First-principles data

formula, symmetry, system, theory, remark, result, observed
GaOZr3, Cmcm, -, HSEsol+SOC, -, electronic density of states near the Fermi level (within about 0.4 eV) 0.413 states/eV per atom, -
Ga2LaSi2, P-3m1, -, r²SCAN, -, ΔE_f -0.4 eV/atom, -
Al2Mg2Se3Te2, P-3m1, "atomically thin sheet, 2-layer", HISS, -, E_vac − E_CBM 2.9 eV, -
(11-20)-oriented CoCu surface, R-3m, d_slab = 3.7 Å, HSE06, -, workfunction 4.1 eV, -
AsGa4P3, P2221, "neutral P-on-As antisite defect, supercell size: 32 atoms, reference: pure elements", MS2, doubtful: it includes the strain energy of another functional's geometry, ΔE_f -0.2 eV, -
BN2Sc, P3m1, -, WC, -, cell volume per atom 10 Å^3/atom, -
Bi2O9Si3, P63/m, "Se dopant on a Bi site, 1/4 substitution", TASK, -, calculated widest gap in the density of states around E_F 3.656 eV; calculated occupied-unoccupied gap 0.000 eV, -
I3Ni, R-3, "atomically thin sheet, 1L nanosheet", r2SCAN+D3(BJ), "doubtful: the cells may differ in a second way, such as a distortion that only some of them made, so their differences needn't come from the stated change", electronic density of states near the Fermi level (within about 0.2 eV) 0.784 states/eV per atom, -
(110)-oriented InY2Zn surface, Fm-3m, d_slab = 10.3 Å, LDA, doubtful, electronic density of states near the Fermi level (within about 0.2 eV) 0.973 states/eV per atom, -
BaBi2F12, P-1, -, HSE06+D3(BJ), -, electron effective mass 0.93 m_e, -
C2WY, Pnma, -, r²SCAN, -, cell parameter a 5.719 Å; unit-cell edge length b 3.380 Å; cell length c 10.78 Å, -
(100)-oriented Cu2La3Sn2 surface, Immm, d_slab = 10.9 Å, BEEF-vdW, -, electronic density of states near the Fermi level (within about 0.2 eV) 1.163 states/eV per atom; spin polarisation of the electronic states near the Fermi level 17.80 %; maximum local spin moment 0.226 μB, -
IrKS2, -, "(11-20)-cut slab, approximately 11 Å thick, indexed in the unit cell of the ordered structure", sX-LDA, -, calculated band-gap energy 1.2 eV, -
Ca4S3, R-3m, "(10-11) surface, 10.2 Å film", HSE06, -, electronic density of states near the Fermi level (within about 0.2 eV) 0.230 states/eV per atom, -
BaCu4O4, P4/nbm, "Sr dopant on a Ba site, 1/4 substitution", HSE06, -, net μ_spin per cell 8 μB; maximum local spin moment 0.464 μB, -
spinel nickel germanate, -, "Co dopant on a Ge site, 1/8 substitution", r²SCAN, "doubtful: the run may have ended in a false, metastable or unconverged electronic or spin state", cell parameter a 8.216 Å; average of the 4 shortest interatomic distances from the doping site 1.910 Å; volume change per atom -0.217 %, -
(010)-oriented S3SbY surface, P21/m, d_slab = 8.1 Å, vdW-DF3-opt1, doubtful: it includes the strain energy of another functional's geometry, E_surf 0.7 J m⁻², -
(010)-oriented AsGa2P surface, P21/m, d_slab = 13.7 Å, r²SCAN, -, calculated band-gap energy 0.7 eV, "bulk AsGa2P (alloy, F-43m): band gap = 2.0 eV (300 K)"
Cs2Mn3Se4, Ibam, "neutral Mn monovacancy (site 1 of 2), supercell size: 36 atoms, reference: pure elements", r²SCAN, not the ground state, ΔE_f 2.6 eV, -
layered hexagonal MgMoN2, -, "Ga dopant on a Mo site, 12.5% Ga doping", GGA-PBEsol, -, calculated widest gap in the density of states around E_F 0.329 eV; calculated occupied-unoccupied gap 0.000 eV, -
BaLaNiRuO6, I-4, "Ga substituting for Ru, 1 in 4", HSE06, doubtful, calculated widest gap in the density of states around E_F 1.039 eV, -
Nb5V, C2/m, -, MS-PBEl, -, electronic density of states near the Fermi level (within about 0.4 eV) 1.416 states/eV per atom, -
(11-20)-oriented calcium zinc oxysulfide surface, P63mc, d_slab = 7.5 Å, r²SCAN, -, E_vac − E_VBM 5.4 eV, -
InGaAlSb3, Amm2, -, PET-OMat-S (machine-learned potential), -, incompressibility 40 GPa, -
Rh5NiAl4, P4/mmm, "(110) surface, 8.4 Å film", MACE-MPA-0 (machine-learned potential), -, E_surf 1.9 J m⁻², -
TiAl3-type Pt3V, -, -, LDA, -, electronic density of states near the Fermi level (within about 0.4 eV) 0.968 states/eV per atom; spin polarisation of the electronic states near the Fermi level 14.91 %; maximum local spin moment 0.442 μB, "Pt3V (phase not stated): ordered moment = 1 μB (for V, 1.7 K, atomically ordered)"
Co2FeSb2Sc, Pmn21, "Rh dopant on a Co site (next to 1 Fe, 4 Sb and 3 Sc), 1/8 substitution", PET-OMat-S (machine-learned potential), -, substitution energy -0.6 eV, -
Ba8Sb5Te, I-4, "neutral Ba monovacancy (site 1 of 2), 28-site supercell", HSE06, -, electronic density of states near the Fermi level (within about 0.4 eV) 0.707 states/eV per atom, -
iodine, P2/c, "neutral I self-interstitial, 32-site supercell", TASK, -, calculated widest gap in the density of states around E_F 0.631 eV; calculated occupied-unoccupied gap 0.167 eV, undoped I2 (orthorhombic): band gap = 1.3 eV (approximate value)
Al9Cu4Ni2, P-3m1, -, LDA, -, electronic density of states near the Fermi level (within about 0.4 eV) 0.231 states/eV per atom, -
Au3Zn13, Amm2, "neutral Zn-on-Au antisite defect (next to 1 Au and 11 Zn), 32-site supercell", GGA-PBEsol, -, electronic density of states near the Fermi level (within about 0.4 eV) 0.290 states/eV per atom, -
SiGeC3, Cm, -, GLLB-SC, -, electron effective mass 0.39 m_e, -